Simulation summary

Experimentally, Fe (Fm-3m) has an ordered moment of 0.7 μB (γ, for Fe, neutron diffraction). fcc Fe (Fm-3m) was studied in r2SCAN (remark: not the ground state), where its density of states within about 0.2 eV of the Fermi level equals 0.794 states/eV per atom, its mean Fermi velocity equals 4.507 10⁵ m/s, its spin polarisation near the Fermi level equals -66.77 % and its largest spin moment on one atom equals 2.929 μB.
RbO (Immm) was studied in RPBE, where its volume equals 25.1 Å³ per atom.
A neutral Nb vacancy (V_{Nb}) in NbO (Pm-3m) (supercell of 24 atoms, under oxygen-rich conditions) was studied in r2SCAN, where its formation energy equals -2.66 eV.
Within LDA, NbP (P-6m2) is found to have a mean Fermi velocity of 3.115 10⁵ m/s.
As measured, bulk NaNbO3 (Pbcm) has a smallest direct gap of 4.45 eV (295 K, spectroscopic ellipsometry). Within PBE0@PBE, the (11-20) surface of NaNbO3 (R3c) (8.2 Å film) is found to have a calculated smallest direct gap of 5.482 eV.
A neutral Si vacancy (V_{Si}) (next to 1 C) in GeSiCSn (P3m1) (supercell size: 32 atoms, reference: pure elements) was studied in r2SCAN (remark: doubtful), where its formation energy equals 2.93 eV.
Within PBEsol, an Au substitutional on Pt (Au_{Pt}) (site 1 of 2) in Co₅Pt₄Pd (P4/mmm) (12.5% Au doping) is found to have a density of states within about 0.4 eV of the Fermi level of 1.211 states/eV per atom, a spin polarisation near the Fermi level of -63.19 %, a net spin moment of the cell of 21.66 μB and a largest spin moment on one atom of 1.852 μB.
Within PET-OMat-S (machine-learned potential), the (010) surface plane of InSbTe₃ (Cc) (12.2 Å thick film) is found to have a surface energy of 0.13 J/m².
Within PBE, the (010) surface plane of Li₂PdO₂ (Immm) (3.8 Å thick film) is found to have an electron affinity of 2.63 eV.
A 2D sheet of ordered PbGe₃S₁.₅Se₂.₅ was studied in LDA (remark: doubtful: the k-points may have missed a band edge, or a crossing of bands), where its electron effective mass equals 0.17 electron masses.
A slab model of the (001) surface of PbF₂ (approx. thickness 8 Å, Sr instead of the outermost Pb) was studied in PBEsol (remark: doubtful), where its mean distance to the nearest neighbour equals 2.399 Å and its distance from a replaced site to the nearest atom of the rest of the film equals 2.351 Å.
A 2D sheet of ordered In₀.₅Ga₀.₅S (R3m) (1-layer slab) was studied in LDA, where its cleavage energy equals 0.19 J/m².
Within PBEsol, a neutral S vacancy (V_{S}) in a sheet of ZrS₂ (36-atom simulation cell) (remark: doubtful) is found to have a net spin moment of the cell of 0.472 μB and a largest spin moment on one atom of 0.030 μB.
Within PW91, the (001) surface plane of SnS₂ (Fd-3m) (10.6 Å thick film) (remark: doubtful: it includes the strain energy of another functional's geometry) is found to have a surface energy of 0.30 J/m².
Lu₂VAsO₈ (I-4m2) was studied in PBEsol, where its transverse speed of sound in a polycrystal equals 2.999 km/s and its elastic Debye temperature equals 429.7 K.
The (101) surface plane of β-BaZn₂As₂ (11.7 Å thick film) was studied in PBEsol, where its surface energy equals 0.64 J/m².
The (110) surface of FeCoPtNi (Pmm2) (4.2 Å film) was studied in PET-OMat-S (machine-learned potential), where its surface energy equals 1.77 J/m².
Within PBE, the (010) surface plane of LaLuO₃ (P2₁/m) (7.5 Å thick film) (remark: doubtful: the cells may differ in a second way, such as a distortion that only some of them made, so their differences needn't come from the stated change) is found to have a surface energy of 0.93 J/m².
Experimentally, Co (Fm-3m) has a mean surface energy of 1.95 J/m² (solid at melting point). The (111) surface plane of Co (Fm-3m) (6.0 Å thick film) was studied in PBEsol, where its surface energy equals 2.52 J/m².
Within PBE, a slab model of the (100) surface of MnVO₄ (film thickness ca. 10 Å, Miller indices {110} in the underlying tetragonal lattice, S substitution at the outermost O positions) is found to have a work function of 5.90 eV.
Within PET-OMAD-S+D3(BJ) (machine-learned potential), Y2Al5InN8 (R-3m) is found to have a formation energy of -1.24 eV per atom.
A neutral Ag vacancy (V_{Ag}) in Cu₃AgBr₄ (P-42m) ((001) biaxial strain ε = -2% (indexed on the ordered crystal's axes), 32 atoms per cell, elemental reference states) was studied in PBE, where its formation energy equals -0.51 eV.
Experimentally, bulk GaSb (sphalerite, F-43m) has a band gap of 0.7 eV. The (110) surface plane of cubic GaSb (4.3 Å thick film) was studied in PBEsol, where its calculated smallest direct gap equals 1.240 eV.
In the lab, Nb2O5 (orthorhombic, Pbam) shows a band gap of 3.5 eV. Within HSE06@PBE, Nb₂O₅ (Pmmn) is found to have a calculated smallest direct gap of 4.789 eV.